MgGeSbAs (space group C2), C2 order with 67% unlike pairs by HSE06 => theoretical VBM–CBM gap 1.0 eV
Au6NiBi (space group P4/mmm) by HSE03 => theoretical VBM–CBM gap 0.0 eV
WCo$_{2}$Zn (space group No. 123), (001)-plane biaxial strain: -0.8% by LDA => theoretical VBM–CBM gap 0.0 eV
In$_{3}$Al$_{5}$N$_{7}$P (space group No. 156) by r²SCAN => theoretical VBM–CBM gap 0.0 eV
Cd$_{3}$ZnS$_{3}$Te (space group No. 156), at 2 gigapascals by r2SCAN0 => theoretical VBM–CBM gap 1.6 eV
Sc$_{3}$Co$_{2}$Ga (space group No. 123), NM calculation by BEEF-vdW => theoretical VBM–CBM gap 0.0 eV
GePb$_{8}$C (space group No. 160) by WC => theoretical VBM–CBM gap 0.0 eV
MgNb$_{2}$O$_{6}$ (space group No. 162) by optB88-vdW+U => theoretical VBM–CBM gap 3.3 eV; vs observed: MgNb2O6 (Pbcn): optical gap 4.2 eV (single crystal, 15 K, optical absorption edge)
wolframite-type NiMoO$_{4}$, uniaxial strain ∥ [010]: +0.8% by HSE06 => theoretical VBM–CBM gap 3.1 eV; vs observed: unstrained NiMoO4 (P2/c): band gap 1.7 eV (polycrystal, 295 K, optical reflectance edge)
Y$_{4}$Ir$_{3}$Au (space group No. 123) by r²SCAN => theoretical VBM–CBM gap 0.0 eV
MgLi$_{2}$SiS$_{2}$Se$_{2}$ (space group No. 6), Pm atomic arrangement with 58% mixed pairs by HSE06 => theoretical VBM–CBM gap 3.8 eV
NiTeBr (space group No. 160) by rVV10 => theoretical VBM–CBM gap 0.0 eV
ScTiNi (space group No. 62) by GGA-PBEsol => theoretical VBM–CBM gap 0.0 eV
RbKS (space group No. 62) by LDA => theoretical VBM–CBM gap 2.3 eV
cubic double perovskite Ba$_{2}$YNbO$_{6}$ by GW (G₀W₀@PBE) => theoretical VBM–CBM gap 4.5 eV; vs observed: band gap 3.8 eV (powder, diffuse reflectance)
Ni4Te3SO4 (space group I4mm), no spin by r²SCAN => theoretical VBM–CBM gap 0.0 eV
BiFeO$_{3}$ (space group No. 99) by HSE06 => theoretical VBM–CBM gap 3.0 eV
AlSBr (space group R3m) by r2SCAN0 => theoretical VBM–CBM gap 4.6 eV
La$_{2}$Zn$_{6}$SiGe (space group No. 38) by r2SCAN+SOC => theoretical VBM–CBM gap 0.0 eV
Au$_{2}$CdGeTe$_{4}$ (space group No. 42) by GGA-PBEsol => theoretical VBM–CBM gap 0.0 eV
Pb$_{5}$SSe$_{4}$ (space group No. 12) by GGA-PBEsol => theoretical VBM–CBM gap 0.2 eV
Cs$_{3}$RbOI$_{2}$ (space group No. 71), (001)-plane biaxial strain: -1% by PBE0 => theoretical VBM–CBM gap 2.7 eV
ScPS4 (space group P-1), -1.5% biaxial strain in the (001) plane by HSE06+D3(BJ) => theoretical VBM–CBM gap 2.8 eV
LaSi$_{2}$ (space group No. 141), at the lattice parameters of CmSi2 by PBEsol+SOC => theoretical VBM–CBM gap 0.0 eV; vs observed: unstrained LaSi2 (tetragonal, I41/amd): band gap 0 eV (a metal, no gap)
HgIn$_{4}$As$_{4}$S (space group No. 160), at the lattice parameters of HgIn$_{4}$As$_{4}$Se by HSE06 => theoretical VBM–CBM gap 0.2 eV
HfZr$_{5}$GaSb$_{2}$ (space group No. 38), (001)-plane biaxial strain: -1% by HISS+SOC => theoretical VBM–CBM gap 0.0 eV
NaLiZnTe$_{2}$ (space group No. 156), (0001)-plane biaxial strain: -1.5% by ωB97X => theoretical VBM–CBM gap 6.0 eV
Sn4TeS7 (space group P3m1), +3% biaxial strain in the (0001) plane, other dimensions held by GW (G₀W₀@r2SCAN) => theoretical VBM–CBM gap 1.7 eV
CdMgSe2 (space group P3m1) by GGA-PBEsol => theoretical VBM–CBM gap 1.2 eV
CCl3F3Ge (space group C2/m), on the lattice of CCl3F3Si by B3PW91 => theoretical VBM–CBM gap 6.7 eV
TaMoCo$_{4}$Al$_{2}$ (space group No. 123), (001)-plane biaxial strain: -1.5% by PBEsol+DMFT => theoretical VBM–CBM gap 0.0 eV
zinc-blende SiGe, uniaxial strain ∥ [001]: -1% by PBE0 => theoretical VBM–CBM gap 1.6 eV; vs observed: Si0.5Ge0.5 (alloy, amorphous): optical gap 1.45 eV (film, hydrogenated a-Si,Ge:H, about 50 at.% Ge, glow discharge, Tauc plot)